Simulation summary

compound  symmetry  system  functional  calculated band gap [eV]  lab value
Ba2Bi3  Immm  +2% biaxial strain in the (001) plane, other dimensions held  LDA  0.00  unstrained Ba2Bi3 (Immm): band gap 0 eV (a metal, no gap)
CaNb2O5  Pmmn, no. 59  -  r²SCAN  0.00  -
Pb2ZnSnTe4  P4mm, no. 99  -  HSE  0.00  -
Sn4S5  I4/m, no. 87  +2.4% biaxial strain in the (110) plane  HSE  0.00  -
MnAl  P4/mmm  at 15 GPa  rVV10  0.00  -
Rb2NbSeCl5  I4mm  at 4 GPa  HSE  2.32  -
ScAl2N3  I-4m2  at 2.5 GPa  HSE  3.63  -
InAl2PAs2  I-4m2, no. 119  -  mBJ  2.03  -